Computed values

Measurements on InNbO4 (P2/c) find a volume of 11.96 Å³/atom (diffraction). Within r²SCAN, at 300 K with vibrations, InNbO4 [P2/c] is found to have a volume at 300 K with vibrations by r2SCAN of 12.19 Å³ per atom.

Within r2SCAN, SrLa2Fe6Si6 [I4/mmm, No. 139] is found to have a calculated band gap of 0.00 eV.